[DFT-PBEsol] B1 calcium sulphide: enthalpy of formation = -2.21 eV atom⁻¹ [expt.: formation enthalpy -480 kJ/mol (298 K)]
[MS2] SeO2 (space group P42/mbc): enthalpy of formation = -0.71 eV atom⁻¹ [expt.: formation enthalpy -225.4 kJ/mol (tetragonal, 298.15 K)]
[r2SCAN+rVV10, corrected for spin-orbit coupling] cesium bismuth telluride (space group No. 12): enthalpy of formation = -0.38 eV atom⁻¹
[DFT-PBE] antifluorite lithium selenide: enthalpy of formation = -1.27 eV atom⁻¹ [expt.: formation enthalpy -1.5 eV/atom (298 K, average of two measurements, calorimetry)]